Calculated properties

| Compound | Space group | System | Method | Calculated E_gap [eV] | measured |
|---|---|---|---|---|---|
| 2H delafossite AgAlO2 | - | +0.75% axial strain in the [1-100] direction | DD-RSH-CAM | 3.45 | unstrained AgAlO2 (Pna21): band gap 2.83 eV |
| Sc3CoNi2 | P4/mmm | - | HSE06 hybrid DFT | 0.00 | - |
| InGa3PAs3 | Amm2 | - | HSE06 hybrid DFT | 0.86 | - |
| CsNaMg2Sb2 | P4mm | - | DD-RSH-CAM | 1.62 | - |